First-principles data

compound	symmetry	system	lab value	method	remark	result
cubic HfMn4Zn	F-43m, no. 216	-	-	LDA	-	density of states within about 0.4 eV of the Fermi energy 1.222 states/eV per atom
Ce2IrPtSi2	Imm2	1 + 1 superlattice	-	optB86b-vdW	doubtful: it includes the strain energy of another functional's geometry	formation energy from the elements -0.99 eV per atom
BiTaO4	I41/amd	-	BiTaO4 (Pnna): volume = 13.72 Å³/atom (diffraction)	r²SCAN	-	cell volume per atom 15.8 Å^3/atom
tetragonal MgPt2Ta	P4/mmm, no. 123	-	-	HSE	doubtful: it includes the strain energy of another functional's geometry	formation energy from the elements -0.87 eV per atom
orthorhombic HgPRu2	Cmcm, no. 63	-	-	LDA	-	density of states within about 0.4 eV of the Fermi energy 0.714 states/eV per atom
tetragonal MoNi3Pd4	P-4m2, no. 115	-	-	EAM (force field)	-	cell volume per atom 13.9 Å^3/atom
BaSr3In4As4	I4mm	-	-	SCAN+rVV10	doubtful: it includes the strain energy of another functional's geometry	formation energy from the elements -0.84 eV per atom
cubic MoNi3	Pm-3m, no. 221	-	-	SevenNet-l3i5 (machine-learned potential)	-	modulus of rigidity (Hill average) 58.04 GPa; VRH Young's modulus 161.8 GPa; elastic stiffness c11 305.0 GPa; elastic stiffness c12 229.8 GPa; elastic stiffness c44 77.62 GPa; highest phonon frequency at q = 0 for the cell used in the calculation 244.5 cm^-1